| Formula | Symmetry | System | lab value | Theory | Remark | Result |
|---|---|---|---|---|---|---|
| LaAsP | P2_1/c, #14 | germanium-for-arsenic substitution, dopant: Ge, 25% | - | DFT-r2SCAN | - | theoretical E_LUMO − E_HOMO 0.000 eV |
| SrCaNiZn | R3m, #160 | (11-20) facet, thickness t = 4.2 Å | - | DFT-PBEsol | - | vacuum work function 2.73 eV |
| MnRhP | P-62m | Cl substituting for P (next to 3 Mn and 6 Rh), 1 in 9 | - | DFT-r2SCAN | - | density of states within about 0.4 eV of the Fermi energy 0.484 states/eV per atom; DOS spin polarization near EF -1.77 %; net spin magnetic moment per cell 33.16 Bohr magnetons; maximum local spin moment 3.981 Bohr magnetons |
| Sr3HfRu2O9 | P-3m1, #164 | - | - | SCAN+rVV10 | - | density of states within about 0.4 eV of the Fermi energy 0.147 states/eV per atom; DOS spin polarization near EF -95.24 %; maximum local spin moment 1.399 Bohr magnetons |
| Ti4W | P2_1/m, #11 | - | - | DFT-PBEsol | - | formation enthalpy 0.04 eV/atom |
| Cd2ZnSe3 | P3m1 | - | Cd2ZnSe3 (alloy, P63mc): band gap 1.99 eV (295 K, photoluminescence) | HISS | - | theoretical Eg^dir 1.976 eV |
| Ag5Cu4 | Fmmm | - | - | DFT-PBEsol | without LO-TO splitting | highest optical phonon frequency at Γ 236 cm⁻¹ |
| Rb2IrO2F4 | C2/m, #12 | (110) facet, thickness t = 15.5 Å | - | DFT (LDA) | doubtful: it includes the strain energy of another functional's geometry | surface energy σ 0.37 J m⁻² |
| GaScInN3 | Cc, #9 | - | - | DFT-HSE06 | - | theoretical bandgap energy 2.97 eV |
| IrNi4 | - | (100) thin film, parent-cubic {310} orientation, with a thickness of about 8 Å | - | HISS | doubtful | vacuum work function 4.45 eV |
| Ti2Nb2In | - | (010) film, about 11 Å thick (on the ordered crystal's own axes), with Al for the outermost In | - | DFT-PBEsol | - | vacuum work function 4.21 eV |
| D03 Mg3Pr | - | - | - | DFT-PBEsol | doubtful | density of states within about 0.2 eV of the Fermi energy 1.716 states/eV per atom; average band velocity magnitude at EF 1.398 10⁵ m/s; DOS spin polarization near EF 75.92 % |